{"compound": "YNaTe4O10", "space_group": "P42/nbc, #133", "method": "HSE06, corrected for spin-orbit coupling", "computed minimum vertical gap between the valence and conduction bands [eV]": 4.51}
{"compound": "1:2 ordered perovskite Ta2MgBa3O9", "system": "using the r²SCAN-relaxed structure", "method": "evGW0", "computed minimum vertical gap between the valence and conduction bands [eV]": 5.92}
{"compound": "ilmenite TiMgO3", "experiment": "band gap 3.7 eV (geikielite)", "method": "HSE06", "computed minimum vertical gap between the valence and conduction bands [eV]": 5.40}
{"compound": "Tl2TeI6", "space_group": "P21/c, #14", "experiment": "optical gap 1.47 eV (optical)", "method": "revPBE", "remark": "it relaxed far from the starting structure", "computed minimum vertical gap between the valence and conduction bands [eV]": 1.93}
{"compound": "B1 LiCl", "experiment": "band gap 9.5 eV (approximate, exciton absorption not clearly separated, optical absorption)", "method": "PBE", "computed minimum vertical gap between the valence and conduction bands [eV]": 6.26}
{"compound": "gamma-InSe", "experiment": "smallest direct gap 1.35 eV (rhombohedral)", "method": "PBE0", "computed minimum vertical gap between the valence and conduction bands [eV]": 2.15}
{"compound": "Ag2KSbS4", "space_group": "I-42m, #121", "method": "MS2", "computed minimum vertical gap between the valence and conduction bands [eV]": 1.53}
{"compound": "orthorhombic Ag8GeS6", "experiment": "band gap 1.39 eV (single crystal, photocurrent quantum yield spectra)", "method": "optB88-vdW", "remark": "it relaxed far from the starting structure", "computed minimum vertical gap between the valence and conduction bands [eV]": 0.53}
{"compound": "claudetite (As2O3)", "system": "cell and ions relaxed in r2SCAN+rVV10", "experiment": "band gap 4.0 eV (monoclinic)", "method": "LAK", "computed minimum vertical gap between the valence and conduction bands [eV]": 4.52}
{"compound": "α-CaB4O7", "method": "r2SCAN0", "computed minimum vertical gap between the valence and conduction bands [eV]": 8.73}
{"compound": "wurtz-stannite CdLi2GeS4", "experiment": "band gap 3.1 eV", "method": "r2SCAN", "computed minimum vertical gap between the valence and conduction bands [eV]": 2.81}
{"compound": "Sn2RbBr5", "space_group": "I4/mcm, #140", "system": "cell and ions relaxed in r2SCAN+rVV10", "experiment": "optical gap 3.2 eV (powder, optical spectroscopy)", "method": "DD-RSH-CAM with spin-orbit coupling", "computed minimum vertical gap between the valence and conduction bands [eV]": 3.85}